{"formula": "B₂SbAs", "sg": "Cm, No. 8", "case": "uniaxial strain ε = +1% along [100]", "xc": "DFT-PBEsol", "hole effective mass mh* harmonically averaged over directions [mₑ]": 0.295, "strain energy per atom [meV per atom]": 1.158, "longitudinal stress in uniaxial tension (+) or compression (−) [GPa]": 2.391}
{"formula": "ordered Cd₀.₅Hg₀.₅Se", "sg": "Fd3̄m, No. 227", "xc": "vdW-DF-C09", "electronic density of states near the Fermi level (within about 0.4 eV) [states/eV per atom]": 0.382}
{"formula": "Ge₆SSeTe₄", "sg": "P3̄m1, No. 164", "xc": "DFT-HSE06", "computed bandgap energy [eV]": 0.53}
{"formula": "HfSn₃O₈", "sg": "Cmmm, No. 65", "case": "-1.5% biaxial strain parallel to (100)", "xc": "DFT-PBEsol", "static εr": 14.1}
{"formula": "MnFeZn₄", "sg": "Immm, No. 71", "case": "+3.38% [100]/[001] shear strain", "xc": "vdW-DF-cx", "computed bandgap energy [eV]": 0.00}
{"formula": "hexagonal VB₂", "xc": "PBEsol+DMFT", "maximum long-time d-shell magnetic moment in the paramagnetic phase [μB]": 0.139, "largest equal-time local magnetic moment of any d shell [μB]": 1.762, "mass enhancement factor": 1.189}
{"formula": "ordered RhI₂.₅Br₀.₅", "sg": "Cm, No. 8", "xc": "rVV10", "atomic volume [Å³/atom]": 32.3}
{"formula": "MnTiF₆", "sg": "Fm3̄m, No. 225", "case": "-1% biaxial strain parallel to (111)", "xc": "DFT-r2SCAN", "net magnetization [μB/atom]": 0.62}
{"formula": "Fe5CoNi", "sg": "R3m", "xc": "DFT-r2SCAN", "net magnetization [μB/atom]": 2.36}
{"formula": "Ag2VPO6", "sg": "C2/m", "case": "-1% biaxial strain in the (100) plane", "xc": "DFT-HSE06", "computed bandgap energy [eV]": 3.37}
{"formula": "CsCoCl₃", "sg": "P6₃/mmc, No. 194", "case": "+2.25% biaxial strain in (0001), no Poisson relaxation", "xc": "DFT-r2SCAN", "max. atomic spin moment ms [μB]": 2.618, "strain energy per atom [meV per atom]": 3.301, "average of the two in-plane principal stresses (tension taken as positive) [GPa]": 0.398, "expt.": "CsCoCl3 (P63/mmc): ordered moment 3.11 μB (for Co, extrapolated to 0 K, by neutron diffraction, on a single crystal)"}
{"formula": "La4NiPt3Sn2", "sg": "Cm", "case": "+2% biaxial strain in the (010) plane", "xc": "DFT-PBEsol", "power reflection coefficient at 589 nm [%]": 52.48, "n at 589 nm": 3.032, "optical extinction coefficient at a wavelength of 589 nm": 3.043, "n at 193 nm": 1.153, "optical extinction coefficient at a wavelength of 193 nm": 2.137}